{"compound": "SrTiO3", "space_group": "R3m", "experimental value": "SrTiO3 (cubic perovskite, Pm-3m): band gap 3.1 eV", "method": "GW (G0W0@PBE)", "calculated E_g [eV]": 3.67}
{"compound": "Ag", "space_group": "Im-3m", "experimental value": "Ag (Fm-3m): volume 17.06 Å³/atom (diffraction)", "method": "PBE", "average volume per atom [A^3/atom]": 17.9}
{"compound": "WMoTe4", "system": "sheet", "method": "r²SCAN", "electron work function [eV]": 4.54}
{"compound": "pyrochlore Ti2La2O7", "system": "+3% biaxial strain parallel to (001)", "experimental value": "unstrained Ti2La2O7 (P21): volume 12.65 Å³/atom (diffraction)", "method": "PET-OMAD-S (machine-learned potential)", "average volume per atom [A^3/atom]": 13.2}
{"compound": "K2TaNbO6", "space_group": "P4/mmm", "system": "+2% biaxial strain in the (001) plane, other dimensions held", "experimental value": "unstrained KTa0.5Nb0.5O3 (alloy): band gap 3.6 eV", "method": "HSE06@PBE", "calculated E_g [eV]": 3.37}
{"compound": "LaAgO2", "space_group": "R-3m", "system": "+2% uniaxial strain along [0001], other dimensions held", "method": "HSE06@PBE", "calculated E_g [eV]": 4.17}
{"compound": "monoclinic ScY2BN4", "space_group": "Cm", "method": "PBEsol", "hole effective mass m_h* harmonically averaged over directions [m_e]": 1.694, "arithmetic mean of the Voigt and Reuss shear moduli [GPa]": 22.07, "Young's modulus (Voigt–Reuss–Hill average) [GPa]": 60.83, "Poisson's ratio (Voigt–Reuss–Hill average)": 0.379, "speed of sound (longitudinal, polycrystalline) [km s⁻¹]": 5.385}
{"compound": "monoclinic GaAlNAs", "space_group": "Pm", "method": "r²SCAN", "average volume per atom [A^3/atom]": 17.6}
{"compound": "BaSrHfTiO6", "space_group": "Pmmm", "system": "-0.5% biaxial strain in the (001) plane", "method": "PBE", "first-shell Hf bond distance (max.) [Å]": 2.094, "ε_⊥ (normal to the (001) plane) [%]": 0.317}
{"compound": "cubic barium zirconium tin oxide Ba2ZrSnO6", "space_group": "Fm-3m", "system": "uniaxial strain ∥ [111]: +1.5%", "method": "optB88-vdW", "remark": "doubtful", "hole effective mass m_h* harmonically averaged over directions [m_e]": 1.286}
{"compound": "trigonal Pt4SSe4Te3", "space_group": "P3m1", "system": "+0.75% biaxial strain parallel to (0001)", "method": "PBE+D3(BJ)", "unit cell dimension a [Å]": 3.889, "c lattice constant [Å]": 19.25, "theoretical density [g/cm^3]": 9.952, "mean nearest-neighbour distance [Å]": 2.584, "d_min(Te–first shell) [Å]": 2.639, "first-shell Te bond distance (max.) [Å]": 2.673}
{"compound": "spinel MnO2", "experimental value": "MnO2 (pyrolusite, P42/mnm): bulk modulus 260 GPa (isothermal)", "method": "r²SCAN", "remark": "not the ground state", "bulk modulus B_0 [GPa]": 116}
{"compound": "rhombohedral PbK4CSe", "space_group": "R3m", "method": "PET-OMat-S+D3(BJ) (machine-learned potential)", "lowest zone-center optical phonon frequency (negative if imaginary) [cm^-1]": 19.33}
{"compound": "GeS", "space_group": "R3m", "system": "+1% uniaxial strain along [0001]", "method": "PBEsol", "remark": "doubtful", "c lattice constant [Å]": 9.567, "first-shell Ge bond distance (max.) [Å]": 2.845}
{"compound": "rhombohedral potassium zinc phosphide K4ZnP2", "space_group": "R-3m", "system": "+4.5% biaxial (0001) strain at constant perpendicular cell length", "method": "PET-OMat-S (machine-learned potential)", "ΔE vs. the undeformed cell [meV/atom]": 15.48, "⟨σ_∥⟩ (tension positive) [GPa]": 1.408}
{"compound": "hexagonal Ru2Hf2AsP", "space_group": "P-6", "method": "r2SCAN+rVV10", "calculated E_g [eV]": 0.00}
{"compound": "tetragonal GeO2", "space_group": "I4/mmm", "experimental value": "GeO2 (P42/mnm): volume 9.23 Å³/atom (diffraction)", "method": "r²SCAN", "average volume per atom [A^3/atom]": 21.3}
{"compound": "monoclinic Pt3PdGeSi3", "space_group": "Pm", "method": "PBE", "mean distance d_avg of the 10 nearest atoms from the Pt site [Å]": 2.715}
{"compound": "trigonal Fe8PtNi3 intermetallic", "space_group": "P-3m1", "system": "uniaxial strain ∥ [0001]: +1.5%", "method": "PBEsol", "average volume per atom [A^3/atom]": 11.7}
{"compound": "PbSiCSn", "space_group": "P3m1", "method": "rev-vdW-DF2", "unit cell dimension a [Å]": 3.283, "c lattice constant [Å]": 26.06, "theoretical density [g/cm^3]": 7.496, "mean nearest-neighbour distance [Å]": 2.453, "d_min(C–first shell) [Å]": 1.941, "first-shell C bond distance (max.) [Å]": 2.211}
{"compound": "cubic perovskite TiBaO3", "experimental value": "refractive index 2.4 (cubic perovskite, single crystal); TiBaO3 (P4mm): electronic permittivity 5.76 (square of refractive index); TiBaO3 (phase not stated): size of the birefringence 0.056 (single crystal, at 546 nm, flux-grown, ferroelectric phase)", "method": "PBE", "lowest zone-center optical phonon frequency (negative if imaginary) [cm^-1]": -247.5, "average electronic part of the relative permittivity": 6.782, "mean long-wavelength refractive index": 2.604, "linear birefringence (e-ray index minus o-ray index)": 0.000}
{"compound": "VFe2", "space_group": "P-3m1", "method": "PBEsol", "N(E_F) [states/eV per atom]": 1.364, "mean Fermi speed [10⁵ m/s]": 2.727, "near-E_F spin polarization [%]": 13.04, "maximum local spin moment [Bohr magnetons]": 0.949}
{"compound": "orthorhombic PtAgCuTa intermetallic", "space_group": "Pmmm", "method": "PBE", "average volume per atom [A^3/atom]": 16.2}
{"compound": "trigonal ZnSiP2", "space_group": "P3m1", "experimental value": "ZnSiP2 (I-42d): formation enthalpy -123.9 kJ/mol", "method": "PET-OMat-S (machine-learned potential)", "formation enthalpy [eV per atom]": -0.20}